DFT results

- ordered InAl₀.₅Ga₀.₅S₃ [#8]: DFT (PBE) ρ_calc 3.973 g/cm3, average distance from each atom to its closest neighbor 2.410 angstrom, cell parameter a 16.02 angstrom, lattice parameter b 3.789 angstrom, cell length c 7.271 angstrom, β (conventional cell) 100.8 °
- NbRu [Cmmm]: DFT (PBEsol) ρ_calc 10.45 g/cm3, average distance from each atom to its closest neighbor 2.640 angstrom, cell parameter a 3.256 angstrom, lattice parameter b 4.555 angstrom, cell length c 4.157 angstrom, shortest distance between ruthenium and a neighbouring atom 2.640 angstrom
- ordered PdGe₀.₅Si₀.₅ [#31]: DFT (PBE) (remark: doubtful: it includes the strain energy of another functional's geometry) formation energy -0.5 eV per atom
- Cd₃Be₂S₅ [#160]: PET-OMat-S (machine-learned potential) arithmetic mean of the Voigt and Reuss shear moduli 22.47 GPa, Young's modulus (Voigt–Reuss–Hill average) 59.99 GPa, stiffness matrix element C11 80.95 GPa, stiffness matrix element C12 43.37 GPa, stiffness matrix element C13 41.87 GPa, stiffness matrix element C33 143.5 GPa
- SnSi5Ge6 [Pmm2], +0.75% uniaxial strain along [010]: DFT (PBEsol) strain energy 0.521 meV atom⁻¹, uniaxial stress (+ tensile, − compressive) 0.995 GPa
- MnTe₂ [#205], ε_biax = -1.5% in the (110) plane: MACE-MPA-0 (machine-learned potential) strain energy 2.266 meV atom⁻¹, mean in-plane stress σ_∥ (positive = tensile) -0.995 GPa
- In2AlPAs2 [Cm], at 4 GPa: DFT (PBEsol) orientationally averaged effective hole mass (harmonic average) 0.132 m0
- ordered Mo₀.₇₅W₀.₂₅Se₂ [#44], ε_biax = +2.4% in the (010) plane: PET-OMat-S+D3(BJ) (machine-learned potential) strain energy 14.54 meV atom⁻¹, mean in-plane stress σ_∥ (positive = tensile) 4.758 GPa
- ZnSnN₂ [#187]: PBE+D3(BJ) ρ_calc 5.914 g/cm3, average distance from each atom to its closest neighbor 1.994 angstrom, cell parameter a 3.454 angstrom, cell length c 5.764 angstrom, mean distance d_avg of the 3 nearest atoms from the Sn site 1.994 angstrom
- Mg₂ZrSnO₆ [#225]: MACE-MPA-0 (machine-learned potential) mean atomic volume 14 Å³ per atom
- CuPt-ordered In2PAs [R3m], +1% uniaxial strain along [0001], other dimensions held: DFT (LDA) lowest optical-branch frequency at the BZ center (negative for an imaginary mode) 48.06 1/cm
- ordered Si₀.₅Ge₀.₅ [#164], -4.5% [0001] uniaxial strain: DFT (LDA) lowest optical-branch frequency at the BZ center (negative for an imaginary mode) 58.16 1/cm
- AlB₂N₃ [#42]: r2SCAN+rVV10 cell parameter a 6.350 angstrom, lattice parameter b 8.124 angstrom, cell length c 4.668 angstrom, ρ_calc 2.499 g/cm3, average distance from each atom to its closest neighbor 1.512 angstrom
- ordered Ga₀.₅Al₀.₅As₀.₅Sb₀.₅ [#156], +2.4% [11̄00] uniaxial strain: DFT (LDA) strain energy 3.913 meV atom⁻¹, uniaxial stress (+ tensile, − compressive) 2.130 GPa
- cubic perovskite BaZrO₃, at 1.5 GPa: GW (G0W0@PBE) calculated E_g (direct) 4.787 eV [experiment: BaZrO3 (cubic perovskite, Pm-3m) at ambient pressure: smallest direct gap = 4.89 eV (UV-visible transmittance)]
- LaScAl2O6 [I-42m]: DFT (PBE) orientationally averaged effective hole mass (harmonic average) 1.022 m0
- Si9C [Imm2], +2.25% shear strain between [001] and [010]: GFN1-xTB (tight binding) (remark: doubtful: so small a gap may close between the k-points) calculated band gap E_g 0.1 eV
- Mo₅RuAl₂ [#115], ε_biax = -0.8% in the (110) plane: DFT (PBEsol) strain energy 2.671 meV atom⁻¹, mean in-plane stress σ_∥ (positive = tensile) -3.595 GPa
- Zn2TeSe [P-6m2]: SevenNet-l3i5 (machine-learned potential) formation energy -0.4 eV per atom
- Sr₂AgAuAs₂ [#187]: DFT (PBE) mean atomic volume 26 Å³ per atom
- alpha-Na₂MoO₄, +0.5% [001] uniaxial strain: DFT (PBEsol) calculated E_g (direct) 4.460 eV [experiment: unstrained Na2MoO4 (Fd-3m): optical gap = 4.57 eV (absorption edge from [F(R)hv]^2 plot, UV-Vis diffuse reflectance)]
- Pb₂FeNbO₆ [#123]: LAK (remark: not the ground state) DOS near E_F (about ±0.2 eV) 0.050 states/eV per atom, spin polarization near the Fermi level -32.25 %, maximum spin magnetic moment on a single atom 4.187 μB [experiment: PbFe0.5Nb0.5O3 (alloy, rhombohedral perovskite, R3): ordered moment = 2.55 μB (polycrystal, for Fe, 4.2 K, neutron diffraction)]
- B2 AlRu [#221]: DFT (PBE) (remark: without LO-TO splitting) top zone-centre optical mode 309 1/cm
- 14H-SiC, at 2.5 GPa: CHGNet 0.3.0 (machine-learned potential) mean atomic volume 10 Å³ per atom [experiment: SiC (P3m1) at ambient pressure: volume = 10.35 Å³/atom (diffraction)]
- ordered CuIn₀.₅Ga₀.₅O₂ [#44]: DFT (PBEsol) electron effective mass 0.46 m0
- Fe2CoPd [P4/mmm]: AM05 total magnetic moment per atom 1.9 Bohr magnetons per atom
- NbW [#65], uniaxial ε_[010] = +1.5%, ε_⊥ = 0: optB88-vdW (remark: without LO-TO splitting) top zone-centre optical mode 220 1/cm
- Cs₃CoBr₅ [#140], ε_biax = +2% in the (001) plane: hybrid DFT (HSE06) calculated band gap E_g 4.2 eV
- Al4Se3S [P3m1]: hybrid DFT (HSE06) calculated band gap E_g 1.8 eV
- V₂FeNiS₂ [#6]: DFT (PBE) calculated band gap E_g 0.0 eV
- LuCu5 [F-43m], +1% biaxial strain in the (001) plane: PET-OMAD-S (machine-learned potential) strain energy 1.337 meV atom⁻¹, mean in-plane stress σ_∥ (positive = tensile) 1.563 GPa
- TiGe₂O₆ [#5]: MACE-MPA-0 (machine-learned potential) mean atomic volume 16 Å³ per atom